{"compound": "Ca2LaAsO6", "space_group": "P21/c", "method": "GGA-PBEsol", "hole effective mass (harmonic mean over directions) [m₀]": 1.866}
{"compound": "Ge5SSe3Te", "space_group": "R3m", "method": "GAM", "remark": "doubtful", "hole effective mass (harmonic mean over directions) [m₀]": 0.097}
{"compound": "hexagonal La2PtSb2 (lanthanum platinum antimonide)", "space_group": "No. 194", "method": "MS0", "remark": "doubtful: the average over energy may be far from the value at the Fermi level itself, and can even change the other way", "density of states N(E) averaged over approximately EF ± 0.2 eV [states/eV per atom]": 0.148}
{"compound": "tetragonal Fe2Pr2O3Se2", "space_group": "No. 139", "system": "+1.5% biaxial strain in the (001) plane", "method": "HSE", "max. atomic spin moment ms [μ_B]": 3.319}
{"compound": "hexagonal Ni2B3 (nickel boride)", "space_group": "No. 194", "method": "HSE", "remark": "without LO-TO splitting", "highest-frequency Γ mode without LO–TO splitting [1/cm]": 651}
{"compound": "trigonal W2Nb2S7Se", "space_group": "No. 156", "method": "rev-vdW-DF2", "density of states N(E) averaged over approximately EF ± 0.4 eV [states/eV per atom]": 0.383}
{"compound": "trigonal GaInBi2C2O2", "space_group": "No. 156", "method": "SevenNet-0+D3(BJ) (machine-learned potential)", "remark": "without LO-TO splitting", "highest-frequency Γ mode without LO–TO splitting [1/cm]": 506}
{"compound": "monoclinic AuNbS3 (gold niobium sulfide)", "space_group": "No. 11", "method": "r2SCAN+D3(BJ)", "V/N [A^3/atom]": 21.1}
{"compound": "monoclinic Mn5Co3B8 (manganese cobalt boride)", "space_group": "No. 8", "method": "r²SCAN", "E_f [eV atom⁻¹]": -0.36}
{"compound": "orthorhombic Ru2BC3", "space_group": "No. 42", "method": "HSE", "Debye temperature ΘD from the average sound velocity [K]": 715.7}
{"compound": "cubic Ta-Co-Cu compound TaCo4Cu", "space_group": "No. 216", "system": "+3% biaxial strain in the (001) plane", "method": "GGA-PBEsol", "density ρ [g/cm^3]": 11.21, "⟨dNN⟩ [Å]": 2.411, "minimum first-shell distance around Ta [Å]": 2.662, "longest Ta–X distance (X = first-shell neighbor) [Å]": 2.850, "εzz (z normal to the (001) plane) [%]": -2.827}
{"compound": "AlNb2C MAX phase", "space_group": "No. 194", "method": "GGA-PBEsol", "density ρ [g/cm^3]": 6.527, "⟨dNN⟩ [Å]": 2.340, "a-axis length [Å]": 3.089, "lattice parameter c [Å]": 13.84, "average distance from the Al site to its 12 nearest neighbors [Å]": 2.971, "expt.": "density = 6.34 g/cm³ (polycrystal), a = 3.107, c = 13.888 Å (polycrystal, aluminium-poor samples)"}
{"compound": "CaZrPb2O6", "space_group": "F-43m", "system": "on the lattice of CaTiPb2O6", "method": "HSE", "calculated band gap [eV]": 4.49}
{"compound": "orthorhombic Ca2Cs2H2Cl3F", "space_group": "No. 63", "method": "HSE", "calculated band gap [eV]": 4.70}
{"compound": "tetragonal Ti-Ru-Al compound TiRu5Al4", "space_group": "No. 123", "system": "at 5 GPa", "method": "r²SCAN", "a-axis length [Å]": 2.988, "lattice parameter c [Å]": 14.83, "density ρ [g/cm^3]": 8.291, "⟨dNN⟩ [Å]": 2.577}
{"compound": "cubic Pu4As3P", "space_group": "No. 221", "system": "+1% biaxial strain in the (001) plane", "method": "MGGAC", "calculated band gap [eV]": 0.00}
{"compound": "BaCu2O2", "space_group": "I41/amd", "system": "+1.5% biaxial strain in the (110) plane", "method": "LDA", "strain energy [meV per atom]": 2.740, "average of the two in-plane principal stresses (tension taken as positive) [GPa]": 1.866}
{"compound": "monoclinic Ru-Ga compound Ru7Ga3", "space_group": "No. 12", "method": "MACE-MPA-0 (machine-learned potential)", "lowest optical phonon frequency at Γ (imaginary shown as negative) [1/cm]": -83.28}
{"compound": "tetragonal W-Co-Zn compound WCo2Zn", "space_group": "No. 123", "method": "GGA-PBEsol", "c13 [GPa]": 184.2, "c33 [GPa]": 290.2, "c44 [GPa]": 158.3, "Voigt-Reuss-Hill Poisson ratio ν_VRH": 0.293, "vL (polycrystal) [km/s]": 5.497, "vt (polycrystal) [km/s]": 2.972}
{"compound": "cubic Rh-Hf compound RhHf", "space_group": "No. 221", "method": "rSCAN", "density of states N(E) averaged over approximately EF ± 0.2 eV [states/eV per atom]": 0.851, "mean Fermi velocity ⟨vF⟩ [10⁵ m/s]": 5.859}
{"compound": "orthorhombic Ru-Ir-Ag compound Ru2Ir3Ag3", "space_group": "No. 25", "system": "on the lattice of Ru2Co3Ag3", "method": "HSE12", "density of states N(E) averaged over approximately EF ± 0.2 eV [states/eV per atom]": 0.720}
{"compound": "Zn2In2GaGe", "space_group": "P1", "system": "+1.6% biaxial strain in the (001) plane, other dimensions held", "method": "HSE", "remark": "doubtful: this method may have relaxed the cell to another structure than the given one", "density of states N(E) averaged over approximately EF ± 0.2 eV [states/eV per atom]": 0.319, "strain energy [meV per atom]": 3.778, "average of the two in-plane principal stresses (tension taken as positive) [GPa]": 1.715}
{"compound": "orthorhombic calcium orthogermanate (Ca2GeO4)", "space_group": "No. 40", "method": "MACE-MPA-0 (machine-learned potential)", "remark": "without LO-TO splitting", "highest-frequency Γ mode without LO–TO splitting [1/cm]": 707}
{"compound": "tetragonal CuSrSF", "space_group": "No. 129", "method": "HSE", "calculated smallest direct gap [eV]": 2.841, "median optical transition energy E_med [eV]": 7.723, "expt.": "band gap = 3.1 eV"}